Calculated properties

CoZnCa₂Si₄O₁₂ (space group C2) by rVV10+U => theoretical bandgap 3.53 eV
tetragonal CsHF₂ (space group I4/mcm), Ba_Cs, 1 in 8 by PBE => cell length a 6.236 Å, unit cell dimension c 8.138 Å, avg. dopant–NN distance (8 neighbors) 2.751 Å, change in average atomic volume 2.159 %
CdO (space group Fm-3m), (110) surface, 20.3 Å film by PBE => E_surf 1.15 J/m^2; vs observed: CdO (Fm-3m): mean surface energy 0.5 J/m² (rough surface enthalpy from heat of dissolution of powder, heat of solution calorimetry)
TaSSe (space group P3m1), As_Se (site 4 of 4), 1 in 12 by PBE+D3(BJ) => cell length a 3.364 Å, unit cell dimension c 23.94 Å, avg. dopant–NN distance (3 neighbors) 2.599 Å, change in average atomic volume -1.371 %
thallium iodide (TlI), (110) film, about 15 Å thick by WC => ionization energy 5.38 eV
ordered SnS₁.₅Se₀.₅ (space group Cm), sheet, 1 layer by HSE06 (remark: doubtful) => ionization energy 6.97 eV
TaCu intermetallic (space group R3̄m), (101̄0)-oriented surface, 6.5 Å film by ADP (force field) => E_surf 1.87 J/m^2
ordered Hf₀.₅Ti₀.₅O₂ (space group P4̄2₁m), (1 0 0)-oriented surface, 7.1 Å film by PBE => E_surf 0.93 J/m^2
iron nickel carbide (Fe₂NiC) (space group Cc) by PET-OMat-S (machine-learned potential) => E_form 0.06 eV/atom
Te, (10-11) film, about 15 Å thick, with Se for the outermost Te by WC => work function φ 5.58 eV
gamma-Ni, (0 0 1)-oriented surface, 13.9 Å film by PBE => DOS near E_F (about ±0.2 eV) 1.644 states/eV per atom, spin polarisation in the vicinity of the Fermi level -80.34 %, highest spin magnetic moment among all atomic sites 0.759 μB
lead tin sulfide (PbSnS₂) (space group Amm2), S_Pb[0], 24-atom cell, from the pure elements by r2SCAN => energy of formation 2.80 eV
ferroelectric NbLiO₃ (space group R3c) by PBEsol => theoretical bandgap 3.50 eV; vs observed: band gap 4.2 eV (trigonal, single crystal)
Cu6In3AlGa2O12 (space group P-31m) by PBE => excess enthalpy over a mechanical mixture of P3̄m1 Cu₂InGaO₄ and P3̄m1 Cu₂InAlO₄ -0.623 meV atom⁻¹
ordered In₀.₇₅Ga₀.₂₅Te (space group P3m1), Oᵢ[0], 32-atom cell, from the pure elements by PBE+D3(BJ) => energy of formation -1.14 eV
Cs3KCl4 (space group Im-3m) by PBE => mean atomic volume 35.4 A^3/atom
ordered CaSe₀.₅Te₀.₅ (space group R3m), (112̄0)-oriented surface, 7.1 Å film by WC => ionization energy 4.81 eV
Hf₁₂As₂S₁₉Se₃ (space group P1), close pair by MACE-MPA-0+D3(BJ) (machine-learned potential) => E(pair) − E(isolated defects) -0.731 eV
ordered W₀.₅Mo₀.₅Se₂ (space group P6̄m2), vanadium substitutional on molybdenum, under -1.6% of biaxial strain in the (0001) plane, 1 in 4 by PBE (remark: doubtful: it includes the strain energy of another functional's geometry) => substitution energy 0.09 eV
MgCd2Ag3 (space group P-3m1) by PBE => E_form -0.13 eV/atom
magnesium cadmium zinc oxide (MgCdZnO₃) (space group P3m1) by SevenNet-l3i5 (machine-learned potential) (remark: without LO-TO splitting) => highest optical phonon frequency at Γ 499 cm^-1
tantalum phosphide (TaP) (space group P6̄m2), (112̄0)-oriented surface, 10.0 Å film by PBEsol => theoretical bandgap 0.00 eV; vs observed: bulk TaP (I41md): band gap 0 eV (metallic, no gap)
ordered Sn₀.₅Ge₂.₅N₄ (space group R3̄m), C_N (next to 4 Ge), 1 in 16 by LDA => substitution energy 3.36 eV
copper oxide (CuO), (101) film, about 8 Å thick, with S for the outermost O by r2SCAN (remark: doubtful) => work function φ 5.47 eV
NbW₂Mo₃ intermetallic (space group C2/m) by MACE-MPA-0 (machine-learned potential) => incompressibility 315 GPa
platinum palladium silicide (PtPdSi₂) (space group P4mm), Ge_Si (next to 4 Pd and 2 Pt), 1 in 16 by PBE => substitution energy 0.36 eV
CdS (space group P63/mmc), (11-20) surface, 3.8 Å film by vdW-DF-cx => electron affinity χ 4.58 eV; vs observed: CdS (P63mc): electron affinity 4.8 eV (single crystal, photoemission)
lithium beryllium arsenide (LiBeAs) (space group P4/nmm), (1 0 0)-oriented surface, 7.5 Å film by PBE => ionization energy 4.11 eV
MoSi3C4 (space group P3m1), (11-20) surface, 7.8 Å film by PBE => theoretical bandgap 0.00 eV
NbNi2Al (space group Fm-3m), (110) surface, 6.3 Å film by LDA => DOS near E_F (about ±0.2 eV) 0.961 states/eV per atom
rhombohedral TiBaO₃, La_Ba, 25% La by PBEsol (remark: doubtful) => net spin magnetic moment per cell 0.245 μB, highest spin magnetic moment among all atomic sites 0.054 μB
Pb₂MgSSe₂ (space group P3̄m1) by mBJ => theoretical max. energy gap near E_F 1.183 eV, theoretical highest occupied to lowest unoccupied eigenvalue gap 1.183 eV